Crystal  Symmetry  System  lab value  Theory  Result
Ag4PdAuSn2  Pm  -  -  DFT-PBEsol  average nearest-neighbor distance at the 12-coordinate Au site 2.931 Å
ordered Si0.5Sn0.5  Pmma  -3% uniaxial strain along [010]  -  DFT (LDA)  strain energy Es 7.858 meV atom⁻¹; uniaxial normal stress (compression negative) -3.180 GPa
BAlN2  P-4m2  -  -  rSCAN  energy relative to the Cm phase 7.86 meV atom⁻¹
Ca4GdAu2  P-1  -  -  PBE+U  calculated gap between occupied and unoccupied bands at the sampled k-points (may overestimate the band gap, reported as 0 below 0.1 eV) 0.00 eV
NaSr2Fe3O6  Fmmm  -  -  PBE+U  E_f -1.99 eV atom⁻¹
NbSi4C5  I-4m2  -  -  PET-OMat-S (machine-learned potential)  cell volume per atom 11.3 Å3/atom
wurtzite aluminum nitride  -  -  volume = 10.43 Å³/atom (diffraction)  MACE-MPA-0 (machine-learned potential)  cell volume per atom 10.7 Å3/atom
ZrTiV2O8  C222  -  -  PET-OMat-S (machine-learned potential)  cell volume per atom 12.3 Å3/atom
Ba4AlFeNb2O12  Amm2  +4.5% uniaxial strain along [010]  -  DFT (r2SCAN)  total magnetic moment per atom 0.25 μB per atom
InAg3O2  Cmce  -0.5% biaxial strain in the (100) plane  -  DFT-PBEsol  cell length a 6.339 Å; b-axis length 7.726 Å; unit-cell edge length c 9.068 Å; mass density 7.035 g/cm³; mean NN distance 2.087 Å; minimum first-shell distance around Ag 2.043 Å
Ru3Rh  Pm-3m  +3% biaxial strain in the (110) plane  -  DFT (r2SCAN)  average DOS within approximately ±0.2 eV of the Fermi level 1.011 states/eV per atom; ⟨vF⟩ 5.919 10⁵ m/s; strain energy Es 49.09 meV atom⁻¹; average in-plane normal stress (+ tensile, − compressive) 18.23 GPa
Fe3Ni2In8  I-42m  -  -  DFT-PBE  calculated gap between occupied and unoccupied bands at the sampled k-points (may overestimate the band gap, reported as 0 below 0.1 eV) 0.00 eV